| Compound | Space group | System | Method | Remark | Result | measured |
|---|---|---|---|---|---|---|
| ordered In0.75Ga0.25P0.5As0.5 | Cm | - | DFT (PBEsol) | - | shortest distance from P to its first shell of neighbours 2.377 Å; longest distance from P to its first shell of neighbours 2.562 Å | - |
| Cr2ZrCN2 | I4mm | -3.6% (001) biaxial strain, out-of-plane dimension fixed | r2SCAN+rVV10 | - | calculated band gap 0.0 eV | - |
| LaAgTa2O7 | I-4m2 | under uniaxial strain of -1% in the [110] direction | DFT (PBEsol) | - | volume 14 Å³ per atom | - |
| In2AlN3 | P-3m1 | - | DFT (PBE) | without LO-TO splitting | highest zone-center phonon 585 cm⁻¹ | - |
| Ta2O5 | Cm | under uniaxial strain of +4.5% in the [001] direction | HSE06@PBE | - | calculated band gap 4.8 eV | unstrained Ta2O5 (phase not stated): band gap 3.9 eV |
| Ti2Nb2CoRu3 | Fmmm | - | DFT (PBE) | doubtful | density of states within about 0.2 eV of the Fermi level 1.116 states/eV per atom | - |
| BaCo2SbAsO8 | R3 | - | MACE-MPA-0 (machine-learned potential) | without LO-TO splitting | highest zone-center phonon 831 cm⁻¹ | - |
| ordered In0.5Al0.5N | P3m1 | - | PET-OMat-S (machine-learned potential) | - | volume 13 Å³ per atom | - |
| thortveitite-type Zn2V2O7 | - | +2% biaxial strain parallel to (010) | DFT (PBEsol) | - | longest distance from Zn to its first shell of neighbours 2.336 Å; strain normal to the (010) plane -2.432 % | - |
| ordered Zn0.5Cd0.5Cu2SiSe4 | Pm | - | DFT (PBEsol) | - | formation energy -0.4 eV per atom | - |
| MnInAl | Fmmm | - | PET-OMat-S (machine-learned potential) | - | volume 18 Å³ per atom | - |
| CoNi2RhAl4 | Pmmm | - | DFT (PBE) | - | density of states within about 0.2 eV of the Fermi level 0.527 states/eV per atom | - |
| tetragonal zircon BiVO4 | I41/amd | - | DFT (PBE) | - | volume 15 Å³ per atom | volume 14.63 Å³/atom (diffraction) |
| ordered W0.5Mo0.5N | Pnnm | +0.8% biaxial strain parallel to (001) | PET-OMat-S (machine-learned potential) | - | energy relative to the unstrained cell 2.831 meV/atom; mean in-plane stress, positive in tension 5.572 GPa | - |
| rhombohedral Bi | R-3m | - | PET-OMat-S (machine-learned potential) | without LO-TO splitting | highest zone-center phonon 93 cm⁻¹ | highest zone-centre phonon 90 cm⁻¹ (rhombohedral, single crystal, 300 K, Raman scattering) |
| ordered Sn0.2Ge0.8S0.4Se0.6 | R3m | +2% (10-10) biaxial strain, out-of-plane dimension fixed | DFT-LDA | - | mean distance to the nearest neighbour 2.638 Å; shortest distance from Sn to its first shell of neighbours 2.697 Å; longest distance from Sn to its first shell of neighbours 2.719 Å | - |
| vacancy-ordered double perovskite Cs2SnI6 | - | under uniaxial strain of -1% in the [001] direction | PBE+D3(BJ) | - | volume 44 Å³ per atom | unstrained Cs2SnI6 (Fm-3m): volume 43.67 Å³/atom (293 K, diffraction) |
| MnZrO3 | R-3 | - | PBE+U | - | volume 13 Å³ per atom | - |
| alpha-NaOH | - | +3% biaxial strain parallel to (001) | SCAN | - | calculated band gap 3.4 eV | - |
| TiMoN2 | P-3m1 | at 5 GPa | PBE+SOC | doubtful | mean Fermi velocity 3.457 10⁵ m/s | - |
| SrHfNi2Ga2 | Imm2 | at 0.5 GPa | DFT (PBE) | - | density of states within about 0.2 eV of the Fermi level 0.688 states/eV per atom | - |
| CaCdSi2O6 | C2/c | - | PBE+D3(BJ) | - | hole mass (harmonic mean over directions) 2.304 m_e | - |
| Mg3Zn2Cd3Se8 | Pm | on the lattice of Mg3Zn2Cd3S8 | DFT (PBEsol) | - | hole mass (harmonic mean over directions) 0.584 m_e | - |
| w-BN | P63mc | +2.4% uniaxial strain along [1-100] | GFN1-xTB (tight binding) | - | volume 6 Å³ per atom | unstrained BN (F-43m): volume 5.91 Å³/atom (diffraction) |
| ZrGeN2 | P4/mmm | - | MACE-MPA-0 (machine-learned potential) | without LO-TO splitting | highest zone-center phonon 338 cm⁻¹ | - |
| NdOCl | P4/nmm | under uniaxial strain of +0.5% in the [100] direction | DFT (PBEsol) | - | lattice constant c 6.684 Å; density 6.183 g/cm³; mean distance to the nearest neighbour 2.549 Å; shortest distance from Cl to its first shell of neighbours 3.056 Å; longest distance from Cl to its first shell of neighbours 3.977 Å; mean transverse strain -0.155 % | unstrained NdOCl (P4/nmm): a = 4.024, c = 6.774 Å (295 K, powder X-ray diffraction) |
| Mg2STe | P3m1 | - | DFT (r2SCAN) | - | density 3.114 g/cm³; mean distance to the nearest neighbour 2.556 Å; lattice constant a 4.286 Å; lattice constant c 13.96 Å; mean distance from the Mg site to its 4 nearest neighbours 2.630 Å | - |
| ordered Hf0.5Zr0.5Cl4 | P2 | - | PBE+D3(BJ) | - | volume 27 Å³ per atom | - |
| YBi2O4Cl | P4/mmm | +0.75% biaxial strain parallel to (110) | DFT (PBEsol) | - | lowest optical phonon at the zone centre (negative if imaginary) 55.32 cm⁻¹; mean electronic relative permittivity 5.710; long-wavelength refractive index (mean over directions) 2.390 | - |
| Rb2PdCl4 | P4/mmm | - | PBE0 | - | calculated band gap 3.9 eV | - |
| ordered InP0.5Sb0.5 | P3m1 | - | DFT (r2SCAN) | doubtful | density of states within about 0.2 eV of the Fermi level 0.026 states/eV per atom | - |
| HfV | Cmmm | lattice fixed to that of TaV | WC | - | calculated band gap 0.0 eV | - |